Simulation summary

At the MS2 level, Nb5Ge3 (space group I4/mcm) shows an a of 10.135 Å and a c-axis lattice parameter of 5.106 Å. In the lab, it shows a = 10.146, c = 5.136 Å (W5Si3 type). According to AM05, Ag2KPS4 (space group I-42m, no. 121) has an a of 6.495 Å and a c-axis lattice parameter of 8.488 Å. Measurements on Ag2KPS4 (I-42m) find a = 6.647, c = 8.169 Å (diffraction). According to r2SCAN+rVV10, GdPd (space group Cmcm) has an a of 3.749 Å, a b-axis lattice constant of 10.610 Å and a c-axis lattice parameter of 4.519 Å. Experiment gives it a = 3.736, b = 10.55, c = 4.548 Å (diffraction, on the paper's own axes). According to r²SCAN, orthorhombic perovskite ScLaO3 has an a of 5.794 Å and a b-axis lattice constant of 8.098 Å. Experimentally, ScLaO3 (Pnma) has a = 5.791, b = 8.095, c = 5.68 Å (diffraction, on the paper's own axes). According to BEEF-vdW, pyrochlore Y2Ti2O7 (space group Fd-3m) has an a of 10.189 Å. Experimentally, Y2Ti2O7 (Fd-3m) has a = 10.097 Å (303 K, powder XRD). At the vdW-DF3-opt2 level, hcp Sc (space group P63/mmc) shows an a of 3.284 Å and a c-axis lattice parameter of 5.085 Å. Experimentally, it has a = 3.309, c = 5.268 Å (hcp). According to rev-vdW-DF2, zircon-type VHoO4 has an a of 7.113 Å and a c-axis lattice parameter of 6.267 Å. When it is measured, a = 7.123, c = 6.289 Å (zircon, powder XRD). According to MS2, B20 RuGe (space group P2_13, no. 198) has an a of 4.820 Å. Experiment gives RuGe (P213) a = 4.846 Å (FeSi type, x-ray diffraction). According to LDA, V6BaO11 (space group P6_3/mmc, no. 194) has an a of 5.637 Å and a c-axis lattice parameter of 13.065 Å. According to optB88-vdW, D024 HfPd3 (space group P63/mmc) has an a of 5.653 Å and a c-axis lattice parameter of 9.282 Å. Experiment gives HfPd3 (P63/mmc) a = 5.593, c = 9.193 Å (D0_24). At the r2SCAN+rVV10 level, half-Heusler CoTiSb shows an a of 5.836 Å. When it is measured, a = 5.872 Å (MgAgAs type (half-Heusler)). According to r2SCANh, zircon-type ScPO4 (space group I41/amd) has an a of 6.576 Å and a c-axis lattice parameter of 5.781 Å. Measurements on it find a = 6.574, c = 5.791 Å (zircon).